First-principles data

In the lab, BeK4P2 (R-3m) shows a volume of 32.36 Å³/atom (diffraction). Within r2SCAN meta-GGA, BeK4P2 [R-3m] is found to have a cell volume per atom of 32.2 Å^3/atom.

O5TeW [P4] was studied in r2SCAN meta-GGA, where its cell volume per atom equals 14.7 Å^3/atom.

Within r2SCAN meta-GGA, GeLi2Sn [I4/mmm] is found to have a cell volume per atom of 18.1 Å^3/atom.

Within r2SCAN meta-GGA, BaHg2KSn2 [P-3m1] is found to have a cell volume per atom of 34.3 Å^3/atom.

Within r2SCAN meta-GGA, O4Sn3 [Pnma] is found to have a cell volume per atom of 20.6 Å^3/atom.

CsLiBi2 [R-3m] was studied in r2SCAN meta-GGA, where its cell volume per atom equals 42.4 Å^3/atom.

CuP2Si2 [I4_1/amd] was studied in r2SCAN meta-GGA, where its cell volume per atom equals 18.1 Å^3/atom.

Within r2SCAN+rVV10, elpasolite Cl6Cs2KSc [Fm-3m] is found to have a cell volume per atom of 31.5 Å^3/atom.

Within r2SCAN meta-GGA, In2NiPtSn2 [P-4m2] is found to have a cell volume per atom of 20.9 Å^3/atom.

As measured, InTe (Fm-3m) has a volume of 29.22 Å³/atom (diffraction). Within r2SCAN+rVV10, InTe [C2/m] is found to have a cell volume per atom of 35.5 Å^3/atom.

Within optB86b-vdW, NbSe3 [P21/m] is found to have a cell volume per atom of 21.3 Å^3/atom.

Within DFT (PBE), Nb2Pd2Zn [I4/mmm] is found to have a cell volume per atom of 16.0 Å^3/atom.